Calculated properties

[DFT-PBEsol] Y2ScNi (Pnma): net magnetic moment = 0.00 μB per atom
[hybrid DFT (HSE06)] NiGeTeO6 (P312): calculated band gap = 4.21 eV
[DD-RSH-CAM with spin-orbit coupling] SrWN3 (P1): calculated excess of the least direct gap over the band gap by DD-RSH-CAM = 0.29 eV
[r2SCAN+rVV10] Cu2PSe3 (Pnnm): volume = 20.9 Å³ per atom
[DFT (r2SCAN)] GdYAl4 (F-43m): net magnetic moment = 1.31 μB per atom
[DFT (r2SCAN)] Mo9NiSi6 (I-42m), (210) surface, no spin: surface energy = 2.52 J/m²
[r2SCAN+rVV10, quasi-harmonic to first order] InSnO2 (R-3m): mean linear thermal expansion at 300 K by r2SCAN = 9.1 10⁻⁶/K, mean linear thermal expansion from 300 to 1000 K by r2SCAN = 10.2 10⁻⁶/K, mean Grüneisen parameter at 300 K by r2SCAN = 1.46, thermal pressure coefficient at 300 K by r2SCAN = 3.29 MPa/K
[the study of a defect (r2SCAN+rVV10, along one configuration coordinate)] hexagonal boron nitride, Co_B: width of the defect's emission band at half its height, at 300 K = 0.52 eV, defect's Huang-Rhys factor = 3.7
[the study of doping limits (r2SCAN, against HSE06's band edges)] copper diphosphide (CuP2) (P2_1/c): n-type doping limit below the conduction-band bottom = 0.17 eV, p-type doping limit above the valence-band top = -0.82 eV
[DFT (r2SCAN)] W3Cr5 (Amm2): volume = 13.9 Å³ per atom
[BEEF-vdW, on RPBE's structures] ScAl2B6 (P6/mmm), (0001) surface plane: adsorption energy of O by BEEF-vdW = -2.38 eV
[r2SCAN+rVV10] CsDyW2O8 (Pccm): volume = 15.8 Å³ per atom
[r2SCANh] Zn12W11SeO48 (C2): calculated band gap with spin-orbit coupling = 3.84 eV, density = 7.80 g/cm³, energy above competing phases = 16 meV/atom
[DFT (r2SCAN)] TbPd5In2 (I4/mmm): bulk modulus = 135 GPa
[r2SCAN+rVV10] Na2CdGe2Se6 (Cc), interstitial Ag (remark: may include the filling of a band): binding energy of one added Ag atom = -1.21 eV
[r2SCAN, Reuss's bound at 300 K] Zr2Mo2C3 (C2/m): Reuss bulk modulus at 300 K by r2SCAN = 205.3 GPa
[DFT (r2SCAN)] ReRu3 (P6_3/mmc), (0001) surface plane: adsorption energy of H2O by r2SCAN = -0.61 eV, adsorption energy of NH3 by r2SCAN = -1.11 eV, adsorption energy of H2O less that of NH3 by r2SCAN = 0.499 eV
[r2SCAN+U] Bi4Cu3V2O14 (P-1): volume = 13.5 Å³ per atom [experimental value: volume 13.40 Å³/atom (293 K, diffraction)]
[DFT (r2SCAN)] NiPdPtGe (Fmmm): bulk modulus = 198 GPa
[r2SCAN+rVV10] BeCdGe2P4 (I-4): formation energy = -0.21 eV per atom
[DFT (r2SCAN)] V5GeSi2 (Fmmm), (131) surface plane: work function = 4.51 eV
[HSE06+D3] ordered ZnTe0.25Se0.75 (Pmm2): calculated least direct gap = 2.08 eV, calculated band gap with spin-orbit coupling = 1.95 eV, density = 5.54 g/cm³, energy above competing phases = 15 meV/atom
[RPBE] Mn2Co3Al (Cmmm), (110) surface: work function = 4.13 eV
[r2SCAN+rVV10] Sc5Bi4Se (I4/mmm): net magnetic moment = 0.00 μB per atom